Calculations on AuIn2Sb3 (Imm2) with PET-OMat-S (machine-learned potential) yield an atomic volume of 34 Å³/atom. Calculations on BiSbTe2 (P3m1) with PBE+D3(BJ) yield an atomic volume of 32 Å³/atom. With MACE-MPA-0 (machine-learned potential), we obtain for Ta2NbCo9 (P4/mmm) (at 15 GPa) an atomic volume of 12 Å³/atom. Calculations on Ag3KSe2 (C2/m) (+1.6% biaxial strain in the (010) plane) with PET-MAD-S 1.6 (machine-learned potential) yield an atomic volume of 25 Å³/atom. Experimentally, unstrained Ag3KSe2 (C2/m) has a volume of 23.98 Å³/atom (diffraction). With DFT (PBEsol), we obtain for stishovite (silicon(IV) oxide) (P42/mnm) (at 4 GPa) an atomic volume of 8 Å³/atom. In the lab, SiO2 (P42/mnm) at ambient pressure shows a volume of 7.75 Å³/atom (diffraction). Calculations on BeZrSi (P63/mmc) (+1.5% biaxial strain in the (10-10) plane) with CHGNet 0.3.0 (machine-learned potential) yield an atomic volume of 15 Å³/atom. With DFT (r2SCAN), we obtain for lime (CaO) an atomic volume of 14 Å³/atom. Measurements on it find a volume of 13.94 Å³/atom (298 K, diffraction). Calculations on Ti3CN2 (P-3m1) (+1% biaxial strain in the (11-20) plane) with PET-OMAD-S (machine-learned potential) yield an atomic volume of 10 Å³/atom. Calculations on NbN (niobium(III) nitride) (I41md) with LAK yield an atomic volume of 11 Å³/atom. In experiments on NbN (Fm-3m), the volume is 10.57 Å³/atom (diffraction). With SevenNet-l3i5+D3(BJ) (machine-learned potential), we obtain for ordered Cd0.5Zn0.5O (R3m) (+0.5% biaxial strain in the (11-20) plane) an atomic volume of 14 Å³/atom. With DFT (PBE), we obtain for C15 ZrMn2 (Fd-3m) an atomic volume of 14 Å³/atom. With DFT (PBEsol), we obtain for rock-salt VO (Fm-3m) (-1.5% biaxial strain in the (110) plane) an atomic volume of 9 Å³/atom. As measured, unstrained VO (Fm-3m) has a volume of 8.57 Å³/atom (diffraction). With DFT (PBEsol), we obtain for TaPb2ScO6 (Pmm2) an atomic volume of 14 Å³/atom. Calculations on Ga3As2Sb (P2/m) with DFT (r2SCAN) yield an atomic volume of 21 Å³/atom. With DFT (r2SCAN), we obtain for C (carbon) (Fd-3m) (-0.5% uniaxial strain along [110]) an atomic volume of 6 Å³/atom. Experimentally, unstrained C (Fd-3m) has a volume of 5.67 Å³/atom (323 K, diffraction). Calculations on wurtzite gallium monoarsenide (P63mc) (+1.5% biaxial strain in the (0001) plane) with GFN1-xTB (tight binding) yield an atomic volume of 25 Å³/atom. As measured, unstrained GaAs (F-43m) has a volume of 22.59 Å³/atom (diffraction).